Calculated properties

Crystal	Symmetry	System	Theory	Calculated min. direct gap [eV]	measured
polar orthorhombic HfO₂	Pca2₁	(100) surface, 10.4 Å thin film	HSE06@PBE	5.977	bulk HfO2 (monoclinic, P21/c): smallest direct gap 5.61 eV (powder, 300 K, diffuse reflectance)
rutile MgF2	P42/mnm	(100) surface, 9.3 Å film	HSE06@PBE	8.857	bulk MgF2 (P42/mnm): band gap 12.0 eV
cubic Ag₂O	Pn-3m	(111) surface, 8.1 Å thin film	PBE+D3(BJ)	0.601	bulk Ag2O (Pn-3m): band gap 1.2 eV (approximate value)
Ge1 Si3 Sn2	Imm2	(100) surface, H-terminated 6.1 Å slab	PBEsol	1.030	-
1T-SnS₂	-	-	HSE06	2.689	smallest direct gap 2.88 eV (optical measurement)
Al2 As5 Ga2 In1	Cm	(010) surface, 8.2 Å thin film	PBE0@PBE	2.612	-
Cd2SeTe	R3m	(11-20) surface, 9.1 Å film	HSE06@PBE	1.945	-
Ge1 Sb2 Se2 Te2	R3m	-	rev-vdW-DF2	0.231	-
rutile SnO2	P42/mnm	(100) surface, 9.7 Å film	HSE06	2.991	bulk SnO2 (rutile, P42/mnm): band gap 3.8 eV (powder, UV-vis-NIR diffuse reflectance)
Bi1 O4 P1	Cmcm	(001) surface, 7.2 Å thin film	HSE06@PBE	5.734	-
ordered InP₀.₅Sb₀.₅	R3m	(11-20) surface, 6.7 Å thin film	PBE	0.676	-
Sn2Ge4Se3Te3	Cm	(010) surface, 18.8 Å film	r2SCAN	0.585	-